{"compound": "STeW", "system": "sheet, bilayer, 180° twist, S above a hollow site", "method": "optB86b-vdW", "remark": "doubtful", "electron affinity [eV]": 3.3}
{"compound": "MgN4Si2Sn", "space_group": "Cm", "method": "GGA-PBEsol", "orientationally averaged effective hole mass (harmonic average) [m_0]": 0.937}
{"compound": "As4GaIn3", "space_group": "R3m", "method": "HSE06", "calculated bandgap energy [eV]": 0.4, "measured": "In0.75Ga0.25As (alloy, F-43m): band gap = 0.57 eV (12 K, band-to-band photoluminescence peak)"}
{"compound": "rocksalt CdS", "space_group": "Fm-3m", "method": "PET-MAD-S 1.6 (machine-learned potential)", "mean atomic volume [Å^3/atom]": 20, "measured": "CdS (F-43m): volume = 24.81 Å³/atom (diffraction)"}
{"compound": "PbI2", "system": "sheet", "method": "PBE+D3(BJ)", "IP [eV]": 6.3}
{"compound": "S3Sn2Te", "space_group": "C2", "method": "GGA-PBE", "enthalpy of formation [eV/atom]": -0.2}
{"compound": "Co2PdPtNi2", "space_group": "P3m1", "system": "1 + 1 superlattice", "method": "PET-OMat-S (machine-learned potential)", "mean atomic volume [Å^3/atom]": 13}
{"compound": "Ta3Nb3As2P4", "space_group": "Imm2", "system": "1 + 1 superlattice", "method": "r²SCAN", "remark": "doubtful: it includes the strain energy of another functional's geometry", "enthalpy of formation [eV/atom]": -0.9}